BaZrF6 (Fm-3m)
functional: DFT-HSE06
theoretical density: 2.905 g/cc
avg. NN distance r_NN: 2.087 Å
length of lattice vector a: 9.217 Å

Ti5Mo (Cmmm), same cell size and shape as V5Mo
functional: OFR2
calculated E_gap: 0.0 eV

Cs2P2S5O (Imm2)
functional: r²SCAN+D3(BJ)
remark: doubtful: it includes the strain energy of another functional's geometry
formation energy: -1.1 eV per atom

Mg5CdTe6 (P31m)
functional: DFT-HSE06
calculated E_gap: 2.9 eV

ordered Mg1.5Hg0.5MnTe3 (P3m1)
functional: DFT-HSE06
remark: not the ground state
formation energy: -0.8 eV per atom

TiY3N4 (Pm)
functional: DFT-r2SCAN
density of states N(E) averaged over approximately E_F ± 0.2 eV: 0.321 states/eV per atom

ordered MgSiP0.5SbAs0.5 (C2)
functional: DFT-PBEsol
remark: doubtful
ε(0): 14

KCd2AlSe4 (I-4), at a pressure of 2 GPa
functional: DFT (LDA)
mean atomic volume: 27 Å³/atom

NaRb2TlBr6 (R-3)
functional: DFT-HSE06
calculated minimum direct band gap: 2.250 eV

La2NiZn (Amm2), (001) plane strained biaxially by +3%, remaining dimensions unchanged
functional: PET-OMat-S (machine-learned potential)
min. optical phonon freq. at Γ (imag. as negative): 46.55 cm⁻¹

ordered CuIn0.5Ga0.5S2 (I-4)
functional: HISS
remark: without LO-TO splitting
top zone-centre optical mode: 362 cm⁻¹

K2LiOCl (P4/mmm)
functional: DFT-r2SCAN
formation energy: -1.8 eV per atom

Pb3Sn2HgTe6 (C2/m)
functional: rMGGAC
calculated E_gap: 0.0 eV

HgTe (F-43m), +0.5% biaxial strain in the (110) plane
functional: PBEsol+SOC
mean atomic volume: 35 Å³/atom
lab value: unstrained HgTe (F-43m): volume 33.70 Å³/atom (diffraction)

tetraarsenic triselenide (R-3m)
functional: vdW-DF3-opt1
mean atomic volume: 22 Å³/atom

antifluorite dilithium telluride, (001) plane strained biaxially by -1.5%, remaining dimensions unchanged
functional: DFT-PBEsol
remark: without LO-TO splitting
top zone-centre optical mode: 321 cm⁻¹

YNiGa2Al4 (P4/mmm)
functional: DFT (LDA)
density of states N(E) averaged over approximately E_F ± 0.2 eV: 0.187 states/eV per atom

Y2AgGa (P4/mmm)
functional: DFT-r2SCAN
density of states N(E) averaged over approximately E_F ± 0.2 eV: 0.584 states/eV per atom
average Fermi velocity: 4.293 10⁵ m/s
ħω_p (directional average): 3.835 eV
free-carrier plasma energy in the ab plane: 3.874 eV
ħω_p,c: 3.755 eV
bulk resistivity × MFP, directional mean: 17.03 10⁻¹⁶ Ω m²

CaZn2WO6 (R3)
functional: DFT-HSE06
calculated E_gap: 4.5 eV

In4NAs2Sb (R3m)
functional: DFT-r2SCAN
density of states N(E) averaged over approximately E_F ± 0.2 eV: 0.098 states/eV per atom

YAlN2 (P3m1), -1.5% strain applied along the [1-100] axis
functional: PBEsol on HSE06 bands + spin-orbit coupling
electron mobility averaged over all directions at 300 K: 381.6 cm² V⁻¹ s⁻¹
electron mobility μ_e in the loading direction at T = 300 K: 413.1 cm² V⁻¹ s⁻¹
average electron mobility perpendicular to the stress at 300 K: 365.9 cm² V⁻¹ s⁻¹
orientation-averaged mobility of holes at 300 K: 13.72 cm² V⁻¹ s⁻¹
300 K mobility of holes in the loading direction: 16.86 cm² V⁻¹ s⁻¹
mean hole mobility transverse to the applied stress at 300 K: 12.14 cm² V⁻¹ s⁻¹

SrTaN2 (R-3m)
functional: DFT-PBEsol
density of states N(E) averaged over approximately E_F ± 0.2 eV: 0.336 states/eV per atom
average Fermi velocity: 5.874 10⁵ m/s

spinel Ge2SiN4, under biaxial strain of +3% in the (111) plane
functional: DFT-r2SCAN
ΔE vs. the undeformed cell: 34.37 meV/atom
average in-plane normal stress (+ tensile, − compressive): 18.49 GPa

RbBrF2 (R-3m), under biaxial strain of -1.5% in the (0001) plane
functional: vdW-DF-cx
ΔE vs. the undeformed cell: 0.818 meV/atom
average in-plane normal stress (+ tensile, − compressive): -0.310 GPa

Sc2SiS (R-3m)
functional: DFT-PBEsol
remark: without LO-TO splitting
top zone-centre optical mode: 382 cm⁻¹

barium tin tetrafluoride (P4/mmm)
functional: MS1
formation energy: -3.0 eV per atom

BeCdGe2P4 (I-4)
functional: DFT-PBEsol
bulk elastic modulus: 81 GPa

NaLiMgTe2 (I-4m2)
functional: SCAN+rVV10
formation energy: -1.0 eV per atom

ScBiSbInO6 (R3), at a pressure of 4 GPa
functional: DFT-PBEsol
ε(0): 32

Al2O3 (Cmc21), +2% biaxial strain in the (001) plane
functional: DFT-HSE06
calculated minimum direct band gap: 5.832 eV
lab value: unstrained Al2O3 (α (sapphire), R-3c): band gap 8.8 eV

Au2PdSn (I-4m2)
functional: DFT (LDA)
density of states N(E) averaged over approximately E_F ± 0.2 eV: 0.457 states/eV per atom
average Fermi velocity: 6.724 10⁵ m/s

zinc-blende magnesium selenide, (111) plane strained biaxially by +2.4%, remaining dimensions unchanged
functional: TM
ΔE vs. the undeformed cell: 10.37 meV/atom
average in-plane normal stress (+ tensile, − compressive): 2.570 GPa